Computed values

With HSE06 with spin–orbit coupling, we obtain for Ga₂GeS (space group I-42d) an undoped Seebeck coefficient α at 900 K (scattering rate ∝ DOS) of -804 μV K⁻¹.
With r²SCAN, we obtain for BNb₅Si₃ (space group P6₃/mcm) a Drude plasma energy of 3.6 eV, a r.m.s. band velocity at the Fermi level of 0.39 ×10⁶ m/s, a spin-summed Fermi-level DOS of 0.47 per eV per atom, an electron-phonon coupling strength of 0.47, an electron-phonon coupling parameter for transport of 0.48 and an energy below which phonons contribute 50% of the transport coupling constant λ_tr of 22 meV.
With r2SCAN+rVV10, we obtain for Ag4MnTe4 (space group I-42m) a mean Ag on-site force constant of 63 N/m, a mean Mn on-site force constant of 61 N/m and a mean Te on-site force constant of 98 N/m.
With r²SCAN, we obtain for MnRhSiTi (space group F-43m) a phonon free energy F_ph(50 K) of 48 meV atom⁻¹, a phonon free energy F_ph(100 K) of 47 meV atom⁻¹, a phonon free energy F_ph(200 K) of 37 meV atom⁻¹, a phonon free energy F_ph(298 K) of 18 meV atom⁻¹, a phonon free energy F_ph(600 K) of -79 meV atom⁻¹ and a phonon free energy F_ph(1000 K) of -267 meV atom⁻¹.
Calculations on CuPt-ordered InGaP2 (space group R3m) (at 600 K) with r²SCAN yield a cubic anharmonic force as a percentage of the harmonic force at classical thermal displacements of 23, a four-phonon share of heat-carrying phonon scattering in per cent of 31 and a percentage of κ_lat carried by phonon coherences of 0.00.
With r²SCAN, we obtain for PuH₂CP₂O₆ (space group C2/m) a square root of the a-axis mean-square displacement of O at 298 K of 0.102 Å, a √⟨u_b²⟩ of O at 298 K of 0.099 Å and a square root of the c-axis mean-square displacement (MSD) of O at 298 K of 0.098 Å.
Calculations on double perovskite BiNdO₆Sr₂ with r²SCAN yield a mean Sr on-site force constant of 103 N/m, a mean Nd on-site force constant of 228 N/m, a mean Bi on-site force constant of 469 N/m and a mean O on-site force constant of 144 N/m.
Calculations on AsDySe (space group Pnma) with r²SCAN yield a phonon free energy F_ph(50 K) of 25 meV atom⁻¹, a phonon free energy F_ph(100 K) of 20 meV atom⁻¹, a phonon free energy F_ph(200 K) of -2 meV atom⁻¹, a phonon free energy F_ph(298 K) of -35 meV atom⁻¹, a phonon free energy F_ph(600 K) of -182 meV atom⁻¹ and a phonon free energy F_ph(1000 K) of -436 meV atom⁻¹.
With HSE06, we obtain for S₃Sb₂ (space group P-1) a high-frequency dielectric constant ε_∞ of 6.56, a refraction index of 2.56, a birefringence of 0.187, an electronic zero-frequency reflectivity R(0) of 0.192 and an electronic polarizability of 21.7 Å³ per formula unit. Experimentally, S3Sb2 (Pnma) has an electronic permittivity of 7.2 (in the basal plane, 320 K, infrared reflectance). Experimentally, S3Sb2 (amorphous) has a refractive index of 2.943 (at 800 nm, ellipsometry). Experimentally, S3Sb2 (stibnite, Pnma) has a size of the birefringence of 0.37 (single crystal, at 431 nm, difference of two measured principal indices).
With r²SCAN, we obtain for CaMg(TeO3)2 (space group C2/c) a square root of the per-axis mean-square displacement (MSD) of Ca at 0 K of 0.050 Å, a square root of the per-axis mean-square displacement (MSD) of Mg at 0 K of 0.056 Å, a square root of the per-axis mean-square displacement (MSD) of Te at 0 K of 0.040 Å and a square root of the per-axis mean-square displacement (MSD) of O at 0 K of 0.067 Å.
With r2SCAN+U, we obtain for AsLiNiO₄ (space group Pnma) a volume per atom of 10.6 Å³/atom.
Calculations on Cu₂Nd₂O₅ (space group Pbam) with r²SCAN (remark: without LO-TO splitting) yield a highest-frequency Γ mode without LO–TO splitting of 675 cm⁻¹.
With r2SCAN with spin–orbit coupling, we obtain for hole transport in NSbSr₄Te (space group Cmcm) (remark: The undoped crystal's own electrons and holes change the coefficient by 10 μV/K or more up to 10¹⁹ per cm³ at 900 K, and the second set's often at heavier doping and lower temperature too. Those values hang on the gap, and on giving electrons and holes the same relaxation time. r2SCAN usually makes a gap too narrow. HSE06 gives these bands a gap of 1.09 eV) a S (600 K, doping 1e+18 cm⁻³) of 581 μV K⁻¹, a S (600 K, doping 1e+19 cm⁻³) of 389 μV K⁻¹, a S (600 K, doping 1e+20 cm⁻³) of 208 μV K⁻¹ and a S (600 K, doping 1e+21 cm⁻³) of 76 μV K⁻¹.
With r2SCAN+U, we obtain for LiO₂V (space group C2/m) (calculated at 600 K) a cubic anharmonic force as a percentage of the harmonic force at classical thermal displacements of 23, a four-phonon share of heat-carrying phonon scattering in per cent of 17 and a percentage of κ_lat carried by phonon coherences of 11.
With r²SCAN, we obtain for BaN₇Si₄Y (space group P6₃mc) a minimum Si–N interatomic distance of 1.70 Å, a minimum Y–N interatomic distance of 2.32 Å and a minimum Ba–N interatomic distance of 2.99 Å.
With r²SCAN, we obtain for Ca3Si2O7 (space group P21/c) (at 300 K) a lattice thermal conductivity κ_L in the a direction of 1.8 W/m-K, a lattice thermal conductivity along [010] of 1.7 W/m-K and a lattice thermal conductivity κ_l in the c direction of 1.7 W/m-K.
With r2SCAN with spin–orbit coupling, we obtain for n-type carriers in CSi₇ (space group P-43m) (remark: The undoped crystal's own electrons and holes change the coefficient by 10 μV/K or more up to 10¹⁹ per cm³ at 300 K, up to 10²⁰ at 600 K and up to 10²⁰ at 900 K, and the second set's often at heavier doping and lower temperature too. Those values, of which some even have their sign reversed, hang on the overlap, and on giving electrons and holes the same relaxation time. r2SCAN can close a real gap. HSE06 gives these bands a gap of 0.20 eV) a S (600 K, doping 1e+18 cm⁻³) of 49 μV K⁻¹, a S (600 K, doping 1e+19 cm⁻³) of 42 μV K⁻¹, a S (600 K, doping 1e+20 cm⁻³) of -32 μV K⁻¹ and a S (600 K, doping 1e+21 cm⁻³) of -53 μV K⁻¹.
With r²SCAN, we obtain for Eu2Sn2O7 (space group Fd-3m) (at 300 K) a lattice thermal conductivity of 7.8 W/m-K, a phonon thermal conductivity of the isotopically pure crystal of 7.8 W/m-K, a κ_L at 100 nm grain size of 3.9 W/m-K, a lattice component of thermal diffusivity of 3.1 mm²/s, a volumetric specific heat at constant volume of 2.49 MJ/(m³ K) and a heat-capacity-weighted relative anharmonic linewidth (% of phonon frequency) of 2.0.
Calculations on ordered CdSe₀.₅S₀.₅ (space group P3m1) with r2SCAN and r2SCAN+rVV10 yield a refractive index for light polarized perpendicular to the c axis of 2.423 and a n (E ∥ c) of 2.434. Measurements on CdSe0.5S0.5 (alloy, P63mc) find a refractive index of 2.35 (film, transmission).
With r²SCAN, we obtain for NOTa (space group C2/m) a square root of the per-axis mean-square displacement (MSD) of Ta at 0 K of 0.027 Å, a square root of the per-axis mean-square displacement (MSD) of O at 0 K of 0.059 Å and a square root of the per-axis mean-square displacement (MSD) of N at 0 K of 0.053 Å.
Calculations on B₂CLaNi₂ (space group I4/mmm) with r²SCAN yield a Drude plasma energy of 4.6 eV, a r.m.s. band velocity at the Fermi level of 0.52 ×10⁶ m/s, a spin-summed Fermi-level DOS of 0.35 per eV per atom, an electron-phonon coupling strength of 0.32, an electron-phonon coupling parameter for transport of 0.36 and an energy below which phonons contribute 50% of the transport coupling constant λ_tr of 20 meV.
Calculations on Be₂N₂Sr (space group I4/mcm) with r²SCAN yield a largest ω_LO among the polar modes of 1093 cm⁻¹.
With r²SCAN, we obtain for ErS2 (space group P21/c) (at 300 K) a median free path ℓ of the phonons that carry heat of 20 nm, a κ-weighted median phonon speed of 2.4 km s⁻¹ and a median lifetime of the phonons responsible for heat conduction of 8.5 ps.
With r2SCAN+rVV10, we obtain for ThNI (space group P4/nmm) a volume per atom of 26.1 Å³/atom.
With HSE06, we obtain for BaGeO₃ (space group P-62m) a high-frequency dielectric constant ε_∞ of 2.88, a refraction index of 1.70, a birefringence of 0.097, an electronic zero-frequency reflectivity R(0) of 0.067 and an electronic polarizability of 8.29 Å³ per formula unit. In experiments on BaGeO3 (hexagonal), the refractive index is 1.726 (at 589 nm, greatest principal value).
Calculations on holes in KMgPO4·H2O (space group Pmn21) with r2SCAN with spin–orbit coupling (remark: The holes are so heavy that they may hop rather than move in bands, which the calculation assumes) yield a maximum power factor per unit relaxation time (PF/τ) at 300 K of 9.5 ×10¹⁰ W/(m K² s), a maximum power factor per unit relaxation time (PF/τ) at 600 K of 11 ×10¹⁰ W/(m K² s) and a maximum power factor per unit relaxation time (PF/τ) at 900 K of 12 ×10¹⁰ W/(m K² s).
Calculations on hole transport in inverse perovskite NSbSr₃ with r2SCAN with spin–orbit coupling (remark: The undoped crystal's own electrons and holes change the coefficient by 10 μV/K or more up to 10¹⁸ per cm³ at 600 K and up to 10¹⁹ at 900 K, and the second set's often at heavier doping and lower temperature too. Those values, of which some even have their sign reversed, hang on the gap, and on giving electrons and holes the same relaxation time. r2SCAN usually makes a gap too narrow. HSE06 gives these bands a gap of 0.86 eV) yield a peak thermoelectric power factor per relaxation time at 300 K for a thermopower magnitude of 100 μV/K or more of 5.2 ×10¹⁰ W/(m K² s) and a peak thermoelectric power factor per relaxation time at 600 K for a thermopower magnitude of 100 μV/K or more of 19 ×10¹⁰ W/(m K² s).
With r2SCAN+U with spin–orbit coupling, we obtain for hexagonal SrNiO3 (space group P63/mmc) a thermopower S (undoped, a direction, 900 K) of 151 μV K⁻¹ and a Seebeck coefficient S_c of the undoped material at 900 K of -464 μV K⁻¹.
With r²SCAN, we obtain for ordered Cd₀.₅Zn₀.₅Se (space group P-4m2) a refractive index for light polarized perpendicular to the c axis of 2.546 and a n (E ∥ c) of 2.555.
Calculations on holes in Be2SnSiAs4 (space group I-4) with HSE06 with spin–orbit coupling yield a peak thermoelectric power factor per relaxation time at 300 K for a thermopower magnitude of 100 μV/K or more of 5.9 ×10¹⁰ W/(m K² s), a peak thermoelectric power factor per relaxation time at 600 K for a thermopower magnitude of 100 μV/K or more of 24 ×10¹⁰ W/(m K² s) and a peak thermoelectric power factor per relaxation time at 900 K for a thermopower magnitude of 100 μV/K or more of 54 ×10¹⁰ W/(m K² s).
With HSE06 with spin–orbit coupling, we obtain for AuBr₃Rb (space group C2/m) a 600 K conductivity-to-relaxation-time ratio (undoped) of 0.0078 ×10¹⁸ per Ω m s and a 900 K conductivity-to-relaxation-time ratio (undoped) of 0.15 ×10¹⁸ per Ω m s.
Calculations on hole transport in CuGaSTe (space group Cc) with r2SCAN with spin–orbit coupling (remark: The undoped crystal's own electrons and holes change the coefficient by 10 μV/K or more up to 10¹⁸ per cm³ at 900 K, and the second set's often at heavier doping and lower temperature too. Those values hang on the gap, and on giving electrons and holes the same relaxation time. r2SCAN usually makes a gap too narrow. HSE06 gives these bands a gap of 1.55 eV) yield a S (300 K, doping 1e+18 cm⁻³) of 420 μV K⁻¹, a S (300 K, doping 1e+19 cm⁻³) of 235 μV K⁻¹, a S (300 K, doping 1e+20 cm⁻³) of 111 μV K⁻¹ and a S (300 K, doping 1e+21 cm⁻³) of 60 μV K⁻¹.